C34H44 (space group P-1), at p = 1 GPa
functional: HSE06+D3
unit-cell parameter a: 5.221 Å
lattice parameter b: 8.264 Å
lattice constant c: 14.57 Å
mass density: 1.252 g/cm3
mean nearest-neighbour (NN) spacing: 1.127 Å
shortest C–X distance (X in the first shell): 1.078 Å
measured: C34H44 (P-1): a = 5.392, b = 8.66, c = 15.19 Å (single crystal, 223.2 K, single-crystal X-ray diffraction, on the paper's own axes)

thortveitite (scandium disilicate)
functional: r2SCAN meta-GGA
electron effective mass: 1.96 m0

potassium ytterbium bromide (KYbBr3) (space group Pm-3m), biaxially strained by +1.5% in the (111) plane
functional: GAM
average volume per atom: 37.8 Å³ per atom

KC2N2I (space group C2/m), +1% uniaxial strain along [010]
functional: DD-RSH-CAM
calculated smallest direct gap: 8.122 eV

titanium telluride (Ti5Te4) (space group I4/m), uniaxial strain ∥ [110]: -1%
functional: GAM
calculated E_g: 0.00 eV

IrIn6O12 (space group R-3), +1% uniaxial strain along [0001], other dimensions held
functional: DFT (PBEsol)
calculated E_g: 0.00 eV

Co3CuNi4 intermetallic (space group Cm), biaxially strained by -1.5% in the (001) plane
functional: EAM (force field)
average volume per atom: 10.9 Å³ per atom

Zr6GaP2 (space group P-62m)
functional: HSE06 hybrid DFT
remark: doubtful: the average over energy may be far from the value at the Fermi level itself, and can even change the other way
DOS near E_F (about ±0.2 eV): 0.215 states/eV per atom

K2LiMnH6 (space group P-3m1)
functional: DFT (PBEsol)
modulus of rigidity (Hill average): 10.75 GPa
polycrystalline Young's modulus (Hill): 26.77 GPa
elastic constant C11: 39.49 GPa
elastic constant C12: 12.17 GPa
elastic constant C13: -2.28 GPa
elastic constant C33: 63.66 GPa

TiPt2Al5 intermetallic (space group P2/m)
functional: rMS-RPBEl
DOS near E_F (about ±0.2 eV): 0.511 states/eV per atom

ZrPdAuTl (space group F-43m)
functional: HSE06 hybrid DFT
E_f: -0.50 eV per atom

La3Au2 intermetallic (space group I4/mmm)
functional: WC
remark: doubtful: it includes the strain energy of another functional's geometry
E_f: -0.56 eV per atom

Mn2CoS2O4 (space group Cm), uniaxial strain ∥ [010]: +0.8%
functional: r2SCAN+rVV10
average volume per atom: 13.0 Å³ per atom

manganese monoxide (space group R-3m)
functional: DFT (PBEsol)
unit-cell parameter a: 3.147 Å
lattice constant c: 7.285 Å
mass density: 5.657 g/cm3
mean nearest-neighbour (NN) spacing: 2.185 Å
shortest O–X distance (X in the first shell): 2.185 Å
distance from O to its farthest first-shell neighbor: 2.185 Å
measured: a = 3.149, c = 7.591 Å (rhombohedrally distorted rock salt, powder, neutron total scattering); MnO (Fm-3m): density = 5.43 g/cm³ (293 K)

ordered In0.125Al0.875P0.25As0.75 (space group Pm)
functional: HSE06 hybrid DFT
electron effective mass: 0.31 m0

Ba2CdIn7 intermetallic (space group P-4m2)
functional: rSCAN
remark: doubtful: it includes the strain energy of another functional's geometry
E_f: -0.48 eV per atom